Experiment gives SrPbO3 (Pnma) a volume of 14.54 Å³/atom (diffraction). SevenNet-0 (machine-learned potential) predicts that strontium plumbate (Imma) has an average volume per atom of 15.5 Å³ per atom. PBE+D3(BJ) predicts that ordered CdBr1.5Cl0.5 (Fmm2) has an average volume per atom of 32.3 Å³ per atom.